Computed values

hybrid DFT (HSE06) gives monoclinic Br2 Cl2 Cs1 In1 Rb2 [P2/m, #10] a computed bandgap energy of 4.28 eV.

DFT (PBEsol) predicts that rhombohedral MgIn₂HfO₆ (magnesium indium hafnium oxide) [R3, #146] (uniaxially strained by -4.5% along [112̄0], zero transverse strain) has a computed bandgap energy of 2.73 eV.

hybrid DFT (HSE06) gives orthorhombic LaBiGa₂O₆ (lanthanum bismuth gallium oxide) [Imm2, #44] a computed bandgap energy of 4.25 eV.

TASK predicts that trigonal MgCdZnO₃ (magnesium cadmium zinc oxide) [P3m1, #156] (-0.5% (0001) biaxial strain) has a computed bandgap energy of 1.81 eV.

M06-SX gives hexagonal Si1 Sn1 [P6̄m2, #187] (+2% (0001) biaxial strain) a computed bandgap energy of 0.37 eV.

r2SCAN+D3(BJ) predicts that monoclinic RbNaMgO₂ (rubidium sodium magnesium oxide) [C2/c, #15] (under 20 GPa pressure) has a computed bandgap energy of 4.81 eV.

hybrid DFT (HSE06) predicts that hexagonal Mn₃Co intermetallic [P6₃/mmc, #194] has a computed bandgap energy of 0.00 eV.

SCAN0 gives GaAl4Sb5 [I-4m2] a computed bandgap energy of 2.11 eV. When Al0.8Ga0.2Sb (alloy, F-43m) is measured, the band gap is 1.49 eV (300 K, cast ingot, p-type 8.6e17 to 2.8e18 cm-3, optical).

optPBE-vdW predicts that monoclinic Mg₄BeCdTe₆ (magnesium beryllium cadmium telluride) [Cm, #8] has a computed bandgap energy of 2.08 eV.

DFT (r2SCAN) predicts that SrZn2 [P4/nmm] (on the lattice of SrAl2) has a computed bandgap energy of 0.00 eV.

DFT (PBEsol) predicts that rhombohedral Al1 Ga3 P2 Sb2 [R3m, #160] (same cell size and shape as Ga₃AlAs₂Sb₂) has a computed bandgap energy of 0.00 eV.

hybrid DFT (HSE06) predicts that cubic MgSnF₆ (magnesium tin fluoride) [Fm3̄m, #225] has a computed bandgap energy of 7.56 eV.

DFT-LDA gives trigonal SrCaAu₂Ga₂ intermetallic [P3̄m1, #164] a computed bandgap energy of 0.00 eV.

DFT (r2SCAN) gives CuAgZnSnS4 [I-4] a computed bandgap energy of 0.53 eV. Experimentally, CuAgZnSnS4 (I-4) has a band gap of 1.57 eV (film, reflectance).

hybrid DFT (HSE06) gives HfZr2BC [C2/c] a computed bandgap energy of 0.00 eV.

optB88-vdW predicts that tetragonal As1 B1 Si2 [I4̄2d, #122] (same cell size and shape as BSi₂P) (remark: doubtful: the gap is so narrow that the bands may be crossed or inverted) has a computed bandgap energy of 0.06 eV.